Computed values

Formula & Symmetry & System & Method & Remark & Result & expt. \\
\hline
SnZrSr$_2$O$_6$ & P4/mmm & - & GW (G0W0 from HSE06) & - & calculated minimum direct band gap 5.522 eV; median optical excitation energy 11.26 eV & - \\
zinc-blende Si$_{0.5}$Sn$_{0.5}$ & - & -0.75% (111) biaxial strain & evGW0@r²SCAN & - & calculated minimum direct band gap 1.510 eV & - \\
InZnAsSe & R3m & - & HSEsol & - & calculated minimum direct band gap 0.850 eV; median optical excitation energy 4.761 eV & - \\
TiMgN$_2$ & I4$_1$/amd & - & DFT-HSE06 & - & calculated minimum direct band gap 0.756 eV & - \\
NbSrNO$_2$ & I4/mcm & - & DFT-r2SCAN & - & calculated minimum direct band gap 0.610 eV & band gap 1.8 eV (perovskite, powder, UV-vis diffuse reflectance spectroscopy) \\
C18H10F3NO6S4 & P-1 & at 3 GPa & M06-HF & - & calculated minimum direct band gap 6.654 eV & - \\
AlGaTe2 & Cm & - & rVV10 & - & calculated minimum direct band gap 0.558 eV & - \\
C$_{24}$H$_{18}$N$_6$ & P$\bar{1}$ & - & HSE06+D3 & - & calculated minimum direct band gap 0.631 eV & - \\
SrCaY4O8 & Amm2 & -2.4% biaxial strain in the (001) plane & DFT-HSE06 & - & calculated minimum direct band gap 4.578 eV & - \\
cesium hexachlorotantalate & F$\bar{4}$3m & - & DFT-r2SCAN & - & calculated minimum direct band gap 3.201 eV & - \\
Sr$_2$TeBr$_2$ & R$\bar{3}$m & - & SCAN+rVV10 & - & calculated minimum direct band gap 3.606 eV & - \\
Sr2HfPtO6 & C2/m & at 10 GPa & mBJ & - & calculated minimum direct band gap 2.877 eV & - \\
C$_{10}$H$_8$N$_2$S$_2$ & P2$_1$/c & under 4.5 GPa pressure & r²SCAN+D3(BJ) & - & calculated minimum direct band gap 2.627 eV & - \\
ZrMo2O8 & P-3m1 & +2% uniaxial strain along [1-100], other dimensions held & DD-RSH-CAM & - & calculated minimum direct band gap 6.263 eV & - \\
SrGeBr$_6$ & R$\bar{3}$m & - & DFT-HSE06 & doubtful: it relaxed to a cell whose proportions differ from the given one's by over 8% & calculated minimum direct band gap 2.150 eV; c$_{11}$ 1.47 GPa; c$_{12}$ 0.53 GPa; c$_{13}$ 1.87 GPa; c$_{33}$ 41.91 GPa; c$_{44}$ 1.14 GPa & - \\
C$_4$H$_{12}$I$_6$O$_4$Ta$_2$ & P$\bar{1}$ & - & vdW-DF2 & - & calculated minimum direct band gap 1.370 eV & - \\
layered perovskite strontium pyroniobate & Cmc2$_1$ & under uniaxial strain of -3% in the [100] direction, other dimensions fixed & SCAN & - & calculated minimum direct band gap 3.568 eV & unstrained Sr2Nb2O7 ((110) layered perovskite, Cmc21): band gap 4.1 eV \\
ZnN6 & C2 & -3% biaxial strain in the (001) plane & DFT-HSE06 & - & calculated minimum direct band gap 4.974 eV; direction-averaged hole mass m$_h$ (harmonic mean) 1.607 m_0; E$_{strained}$ − E$_{unstrained}$ 4.524 meV per atom; mean in-plane normal stress in the tension-positive convention -1.389 GPa & - \\
Ge$_2$SnSSe$_5$ & Cm & - & HSE06+D3(BJ) & - & calculated minimum direct band gap 1.302 eV & - \\
Hg$_4$PbMg$_2$Se$_7$ & R3m & under 1 GPa pressure & DFT-HSE06 & - & calculated minimum direct band gap 0.722 eV & - \\
Pb$_6$Sn$_2$Se$_6$TeS & Imm2 & - & DFT-HSE06 & - & calculated minimum direct band gap 0.281 eV & - \\
CdSr$_3$Sb$_2$O$_9$ & P$\bar{3}$m1 & - & DFT-PBEsol & - & calculated minimum direct band gap 0.760 eV & - \\
SnPbS$_2$ & Amm2 & - & rev-vdW-DF2 & - & calculated minimum direct band gap 0.796 eV & - \\
Lu$_3$O$_4$Br & P4/mmm & - & WC & - & calculated minimum direct band gap 1.650 eV & - \\